Calculated properties

formula & symmetry & system & theory & remark & result & measured \\
\hline
Pb2MoO5 & C2/m & +2% uniaxial strain along [010] & HSE06@PBE & - & calculated lowest direct bandgap 4.311 eV & - \\
anatase-type zirconia & - & - & rigid-ion Morse (force field) & - & atomic volume 14 Å^3/atom & ZrO2 (P21/c): volume 11.74 Å³/atom (diffraction) \\
RbYOSe & Pmm2 & - & GGA-PBE & doubtful: it includes the strain energy of another functional's geometry & E$_{form}$ -2.0 eV atom⁻¹ & - \\
PdPt$_3$ & Pmmm & - & TPSS & - & calculated bandgap energy 0.0 eV & - \\
GeSb$_2$SeTe$_3$ & Imm2 & - & GGA-PBEsol & - & atomic volume 30 Å^3/atom & - \\
SnGeSeTe & P4/mmm & - & GGA-PBEsol & - & lowest optical phonon frequency at Γ (imaginary shown as negative) -115.0 1/cm & - \\
In$_3$GaAl$_2$N$_6$ & Cm & +2% (100) biaxial strain & PBE+D3 & - & orientationally averaged effective hole mass (harmonic average) 0.330 mₑ & - \\
Ag$_2$FBr & Amm2 & - & optB88-vdW & doubtful: the cell's symmetry or starting geometry may have kept it from a lower structure & density of states N(E) averaged over approximately E$_F$ ± 0.2 eV 0.085 states/eV per atom & - \\
ordered GaSe$_{0.5}$S$_{0.5}$ & P2$_1$/m & - & PET-OMAD-S+D3(BJ) (machine-learned potential) & - & E$_{form}$ -0.6 eV atom⁻¹ & - \\
Ga$_3$AlAs$_3$Sb & Cm & - & GGA-PBEsol & - & effective mass of electrons 0.04 mₑ & - \\
Ta$_7$W & Im$\bar{3}$m & under biaxial strain of +4.5% in the (001) plane, other dimensions fixed & MACE-MPA-0 (machine-learned potential) & - & E(ε) − E(0) 88.39 meV per atom; average in-plane normal stress (+ tensile, − compressive) 15.08 GPa & - \\
θ-tantalum nitride & P$\bar{6}$m2 & - & SevenNet-0 (machine-learned potential) & - & atomic volume 11 Å^3/atom & volume 10.78 Å³/atom (diffraction) \\